| Crystal | Space group | System | Theory | Remark | Result | observed |
|---|---|---|---|---|---|---|
| ZnRb2F2I2 | I4/mmm, tetragonal | - | PBEsol | - | elastic tensor component C33 21.13 GPa; elastic tensor component C44 2.84 GPa; ν (Hill average) 0.310 | - |
| TaYN2 | P3m1, trigonal | 12% unlike-species pairs, P3m1 ordering | MACE-MPA-0 (machine-learned potential) | - | ΔHf -1.31 eV atom⁻¹ | - |
| Cu6Ca2P5 | I4/mmm, tetragonal | (001)-plane biaxial strain: -2.4% | LDA | - | DOS near EF (about ±0.4 eV) 0.223 states/eV per atom | - |
| BaCaBi | P4/nmm | - | LDA (VWN) | - | DOS near EF (about ±0.2 eV) 1.740 states/eV per atom | - |
| GaPt6Ta | Amm2, orthorhombic | - | MACE-MPA-0 (machine-learned potential) | - | compression modulus 243 GPa | - |
| Pt5Rh | P4/mmm, tetragonal | (001)-plane biaxial strain: +4.5% | r²SCAN-L | - | DOS near EF (about ±0.2 eV) 1.844 states/eV per atom | - |
| Co2UGe2 | I4/mmm, tetragonal | (001)-plane biaxial strain: +2.4% | PBEsol+SOC | doubtful: the cells may be in different spin or electronic states, so their differences needn't come from the stated change | DOS near EF (about ±0.2 eV) 1.342 states/eV per atom; maximum site-projected spin moment 1.222 Bohr magnetons; maximum absolute m_orb over all atomic sites 1.985 Bohr magnetons | - |
| Au2MnMg | Fm-3m, cubic | - | PBEsol | - | compression modulus 115 GPa | - |
| Pt5La | R3m, rhombohedral | - | r²SCAN | - | atomic volume 18.3 Å³/atom | Pt5La (P6/mmm): volume 18.42 Å³/atom (diffraction) |
| SnCu4Sc | F-43m, cubic | - | HSE06 | doubtful: it includes the strain energy of another functional's geometry | ΔHf -0.22 eV atom⁻¹ | - |
| HgCdBeSe3 | P3m1, trigonal | (0001)-plane biaxial strain: +0.5% | PET-OMat-S (machine-learned potential) | - | atomic volume 26.0 Å³/atom | - |
| Ca3SiO | Imma | -3% biaxial strain in the (010) plane | PBEsol | - | atomic volume 19.3 Å³/atom | unstrained Ca3SiO (Pnma): volume 20.98 Å³/atom (diffraction) |
| IrAg7 | Fm-3m | at 6 GPa | optB86b-vdW | - | DOS near EF (about ±0.2 eV) 0.401 states/eV per atom | - |
| Ta2Y3N5O2 | I4/mmm, tetragonal | P = 10 GPa | PBEsol | - | atomic volume 12.6 Å³/atom | - |
| C7H4Br2O | P21/m, monoclinic | (010) biaxial strain, ε∥ = +3%, ε⊥ = 0 | DD-RSH-CAM | - | calculated bandgap 4.28 eV | - |
| Ti3Ni | Pm-3n | - | HSE06 | - | DOS near EF (about ±0.2 eV) 0.807 states/eV per atom | - |
| Mg2PdH4 | I4/mmm | - | PET-MAD-S 1.6 (machine-learned potential) | - | ΔHf -0.20 eV atom⁻¹ | - |
| Sn2WSe6 | P-6m2, hexagonal | - | LDA | doubtful: it includes the strain energy of another functional's geometry | ΔHf -0.14 eV atom⁻¹ | - |
| C2H10N2OSe3W | P21/c, monoclinic | - | rVV10 | without LO-TO splitting | highest optical phonon frequency at Γ 3146 cm^-1 | - |
| Cu2GeS3 (copper germanium sulfide) | Imm2, orthorhombic | - | WC | - | DOS near EF (about ±0.2 eV) 0.087 states/eV per atom | - |
| GeSn3S6Te2 | P3m1, trigonal | - | HSE06+D3(BJ) | - | calculated bandgap 0.00 eV | - |
| InGdSe2 | R-3m, rhombohedral | - | PBEsol | - | calculated bandgap 0.00 eV | - |
| MgCd2Zn2O5 | P1 | P1 order | r²SCAN | - | electron effective mass 0.18 m_0 | - |
| Ir2ZrSi2 | I4/mmm, tetragonal | - | SevenNet-l3i5 (machine-learned potential) | - | softest optical mode frequency at q = 0 (negative if unstable) 81.45 cm^-1 | - |